First-principles data

Calculations on a neutral Cs vacancy in Cs2PtCl4 (P4/mmm) (28-atom cell, from the pure elements) with WC (remark: doubtful: it includes the strain energy of another functional's geometry) yield an E_f of 4.81 eV. Calculations on IrRh2 (I41/amd) with WC yield a DOS near EF (about ±0.4 eV) of 1.232 states/eV per atom. Calculations on monoclinic SSc6Te4 (C2/m) with PET-OMat-S (machine-learned potential) yield a ΔEf of -1.10 eV atom⁻¹. With HISS, we obtain for a (10-11) slab of hexagonal Si2Y (P6/mmm) (7.8 Å slab) (remark: doubtful: it includes the strain energy of another functional's geometry) a surface energy σ of 0.57 J/m2. Calculations on the P(S) defect (6-fold site) in hexagonal Nb3S4 (P63/m) (substituted fraction x = 1/16) with DFT (r2SCAN) yield a DOS near EF (about ±0.4 eV) of 0.387 states/eV per atom. With WC, we obtain for a (100) slab of orthorhombic C4NiSc3 (Immm) (8.5 Å slab) a DOS near EF (about ±0.2 eV) of 0.505 states/eV per atom. Calculations on Br substituting for Cl in a sheet of TaGaOCl4 (1 in 16) with HISS yield an E_vac − E_CBM of 4.72 eV. Calculations on the Ge(Cu) defect in 2H-AlCuO2 (P63/mmc) (substituted fraction x = 1/8) with DFT (r2SCAN) yield a substitution energy E_sub of 0.96 eV. With DFT-PBEsol, we obtain for the neutral V(Se) defect in tetragonal Cd3Se2Te (I-4m2) (30-atom host supercell, chemical potentials taken from the elemental phases) an E_f of 2.73 eV. Calculations on a (100) slab of monoclinic Ag8Au3 (C2/m) (4.4 Å slab) with AM05 (remark: doubtful) yield a DOS near EF (about ±0.2 eV) of 0.321 states/eV per atom. Calculations on monoclinic BaCuScSe3 (P21/m) with r2SCAN+D3(BJ)+SOC yield a harmonic mean of the directional hole effective masses of 0.704 m₀. With hybrid DFT (HSE06), we obtain for a (010) slab of orthorhombic Au5FePd6 (Cmmm) (17.9 Å slab) a work function φ of 5.18 eV. Calculations on the S(Se) defect (site 1 of 2) in hexagonal ScSe (P63/mmc) (substituted fraction x = 1/16) with mBEEF (remark: doubtful: it includes the strain energy of another functional's geometry) yield a substitution energy E_sub of -0.82 eV. Calculations on the neutral Pt(i) defect in tetragonal Au2Pt (I4/mmm) (27 atoms/cell) with mBEEF (remark: doubtful) yield a DOS near EF (about ±0.4 eV) of 0.534 states/eV per atom. Calculations on Ge substituting for Si in HfRh4Zn2Si (P4/mmm) (1 in 4) with hybrid DFT (HSE06) yield a DOS near EF (about ±0.4 eV) of 0.183 states/eV per atom. With DFT (r2SCAN), we obtain for trigonal Ba3Ge2NiO8 (P-3m1) a maximum local spin moment of 1.725 Bohr magnetons. Calculations on trigonal As2CsKNaRb3 (P3m1) with DFT (r2SCAN) yield a ΔEf of -0.44 eV atom⁻¹. With DFT-PBEsol, we obtain for a neutral Te vacancy (next to 1 Hf and 2 Ti) in a sheet of Hf2TiSe4Te2 (27-atom cell, from the pure elements) an E_f of 1.71 eV. With hybrid DFT (HSE06), we obtain for the neutral Sb(Ga) defect (site 4 of 5) in monoclinic AlGa5InSb7 (Cm) (28 atoms/cell) a calculated HOMO-LUMO energy gap ΔEHL of 0.000 eV. With DFT (r2SCAN), we obtain for the neutral In(As) defect in orthorhombic AsIn3P2 (Pmm2) (24 atoms/cell) (remark: doubtful: the moment doesn't fit the electron count, so bands are partly filled on this k-mesh) a total spin moment per cell of 0.782 Bohr magnetons and a maximum local spin moment of 0.122 Bohr magnetons. Calculations on zinc-blende CdSe (F-43m) with hybrid DFT (HSE06) yield a me* of 0.11 m₀. In experiments on CdSe (F-43m), the electron mass is 0.119 m_e (film, doped, 10.5 nm, 4.2 K, cyclotron resonance). Calculations on monoclinic AsBa4N2PZn2 (Pm) with DFT (r2SCAN) yield an atomic volume of 25.6 Å^3/atom. Calculations on Sn substituting for Sb in Cs2PbSbH (P21/m) (1 in 8) with DFT (r2SCAN) yield a calculated maximum bandgap in the neighbourhood of the Fermi energy of 0.520 eV and a calculated HOMO-LUMO energy gap ΔEHL of 0.520 eV. With DFT (LDA), we obtain for the P(S) defect (6-fold site) in orthorhombic Au2KRbS2 (Amm2) (substituted fraction x = 1/8) a total spin moment per cell of 0.999 Bohr magnetons and a maximum local spin moment of 0.222 Bohr magnetons. With SevenNet-l3i5 (machine-learned potential), we obtain for monoclinic CdPb3SeTe3 (Cm) (remark: without LO-TO splitting) a highest-frequency Γ mode without LO–TO splitting of 118 cm^-1. Calculations on the P(Te) defect (next to 2 Cu and 2 Zr) in monoclinic Cu2Te3Zr (C2/m) (substituted fraction x = 1/12) with HSEsol yield a DOS near EF (about ±0.4 eV) of 0.216 states/eV per atom. With BLYP, we obtain for the Cd(In) defect (site 2 of 5) in monoclinic As3GaIn5P3 (Pm) (substituted fraction x = 1/10) (remark: doubtful) a total spin moment per cell of 0.353 Bohr magnetons and a maximum local spin moment of 0.042 Bohr magnetons. Calculations on Zn substituting for In (site 1 of 4) in In4Al3As6Sb (Cm) (1 in 12) with optB88-vdW yield a calculated HOMO-LUMO energy gap ΔEHL of 0.000 eV. With DFT (r2SCAN), we obtain for the neutral Hf(i) defect in tetragonal AgHfZn (P4/nmm) (24 atoms/cell) a DOS near EF (about ±0.4 eV) of 0.471 states/eV per atom. With DFT (r2SCAN), we obtain for a neutral Ru-on-W antisite in RuWO5 (Pmma) (28-atom cell) a maximum host-atom displacement of 0.398 Å. Calculations on the (110) surface of CaZn (Pm-3m) (20.4 Å film) with mBEEF yield a DOS near EF (about ±0.2 eV) of 0.695 states/eV per atom. Calculations on Ga substituting for W in ZnWO4 (P2/c) (12.5% Ga) with DFT-PBEsol yield a total spin moment per cell of 3 Bohr magnetons and a maximum local spin moment of 0.614 Bohr magnetons.